ZrOS (space group P213) was studied in GW (G0W0 from r2SCAN), where its theoretical band gap equals 3.8 eV.
Within hybrid DFT (HSE06), stibioclaudetite (SbAsO3) (space group P21/c) is found to have a theoretical band gap of 4.5 eV.
Within hybrid DFT (HSE06), orthoferrite SmFeO3 (remark: 4f levels left out) is found to have a theoretical band gap of 3.6 eV. When it is measured, the optical gap is 2.06 eV.
Within hybrid DFT (HSE06), Ba3(BO3)2 (space group R-3c) is found to have a theoretical band gap of 6.0 eV.
Within r2SCAN+rVV10, GeI3 (space group Pnma) is found to have a theoretical band gap of 2.1 eV.
AlPS4 (space group P-42c) was studied in r2SCAN+rVV10, where its theoretical band gap equals 2.9 eV.
CaSb2F8 (space group C2/m) was studied in hybrid DFT (HSE06), where its theoretical band gap equals 5.8 eV.
Within hybrid DFT (HSE06), VRe2O9 (space group Cmc21) is found to have a theoretical band gap of 3.2 eV.
Within hybrid DFT (HSE06), Ca3SbP (space group Pm-3m) is found to have a theoretical band gap of 1.2 eV.
Within hybrid DFT (HSE06), thortveitite-type In2Si2O7 is found to have a theoretical band gap of 4.7 eV.
Nb3Ge (space group P42/n) (no spin) was studied in DFT (r2SCAN), where its theoretical band gap equals 0.0 eV. In experiments on Nb3Ge (Pm-3n), the band gap is 0 eV (a metal, no gap).
SrAl2As2O7 (space group R-3) was studied in hybrid DFT (HSE06), where its theoretical band gap equals 5.7 eV.
monoclinic Na3YCl6 (space group P21/c) was studied in hybrid DFT (HSE06), where its theoretical band gap equals 6.7 eV.
Ba2ZrS4 (space group I4/mmm) was studied in hybrid DFT (HSE06), where its theoretical band gap equals 1.4 eV.
Mg2SnSiP4 (space group I-4) was studied in GW (G0W0 from HSE06), where its theoretical band gap equals 2.8 eV.
Within GW (G0W0 from r2SCAN), CaPO3F·2H2O (space group P-1) is found to have a theoretical band gap of 9.1 eV.
TeBr2 (space group P1) was studied in DD-r2SCANH with spin-orbit coupling, where its theoretical band gap equals 1.7 eV.
Within hybrid DFT (HSE06), ullmannite-type IrSbS is found to have a theoretical band gap of 2.2 eV.
Within hybrid DFT (HSE06), BiTaO4 (space group Pnna) is found to have a theoretical band gap of 4.5 eV. Measurements on BiTaO4 (phase not stated) find a band gap of 2.7 eV.
Within hybrid DFT (HSE06), In2Te2S (space group R3m) is found to have a theoretical band gap of 1.3 eV.
Within DFT (r2SCAN), Ti10Ga3Sb3 (space group Fmm2) is found to have a theoretical band gap of 0.0 eV.
Li2HgGeSe4 (space group I-42m) was studied in DFT (r2SCAN), where its theoretical band gap equals 1.4 eV. In experiments on Li2HgGeSe4 (orthorhombic, Pmn21), the band gap is 2.27 eV.
C2H4O2SeS (space group Pc) was studied in G0W0 with spin-orbit coupling, where its theoretical band gap equals 5.9 eV.
Te2Se (space group P63mc) was studied in HSE06 with spin-orbit coupling, where its theoretical band gap equals 0.0 eV.
Mg2ZnTe3 (space group Cc) was studied in hybrid DFT (HSE06), where its theoretical band gap equals 2.9 eV.
Ca3Pd3Ga8 (space group Immm) was studied in DFT (r2SCAN), where its theoretical band gap equals 0.0 eV.
Within hybrid DFT (HSE06), BaSbF5 (space group Pbcm) is found to have a theoretical band gap of 6.1 eV.
SrPbTi2O6 (space group Amm2) was studied in hybrid DFT (HSE06), where its theoretical band gap equals 3.0 eV. Experimentally, Pb0.5Sr0.5TiO3 (alloy) has an optical gap of 3.55 eV (film).
cubic ScF3 was studied in r2SCAN+rVV10, where its theoretical band gap equals 7.0 eV.
Within hybrid DFT (HSE06), Ba8SrB6N12 (space group Pm-3m) is found to have a theoretical band gap of 3.2 eV.
Within DFT (r2SCAN), HfZr2C2 (space group C2/c) is found to have a theoretical band gap of 0.0 eV.
Within hybrid DFT (HSE06), K2HfO3 (space group P63/mcm) is found to have a theoretical band gap of 5.8 eV.